Computed values

MnNiP (space group P-62m), neutral Mn_Ni, 27-atom cell by DFT (PBE) => mean outward shift of the defect site's first shell of neighbours -0.016 Å, largest shift of a host atom 0.029 Å
TaNbW2Se6S2 (space group Pm) by GFN1-xTB (tight binding) => volume 17.9 Å³/atom
K2ZrO3 (space group Pnma) by DFT (r2SCAN) => energy of formation -2.73 eV/atom
FeB-type titanium monoboride by DFT (LDA) => lattice constant a 6.012 Å, lattice constant b 3.010 Å, lattice constant c 4.493 Å, density 4.792 g/cm³, mean distance to the nearest neighbour 2.053 Å, shortest distance between two atoms 1.789 Å; vs experiment: a = 6.12, b = 3.06, c = 4.56 Å (diffraction, on the paper's own axes), density = 4.56 g/cm³ (orthorhombic, theoretical (X-ray) density)
B2 ScCd (space group Pm-3m) by DFT (PBE) (remark: doubtful: it includes the strain energy of another functional's geometry) => energy of formation -0.28 eV/atom
Cu2SSe (space group P3m1), neutral V_S (site 2 of 3), 36-atom cell by DFT (LDA) => density of states within about 0.4 eV of the Fermi level 0.415 states/eV per atom
HfZrN2I2 (space group R3m), neutral Cu_i, 24-atom cell, from the pure elements by PBE+D3(BJ) (remark: doubtful) => defect formation energy 1.87 eV
ScCu2GaO4 (space group P-3m1), Hg substituting for Ga, 1 in 4 by r2SCAN+D3(BJ) => net spin moment of the cell 1 μB, largest spin moment on one atom 0.091 μB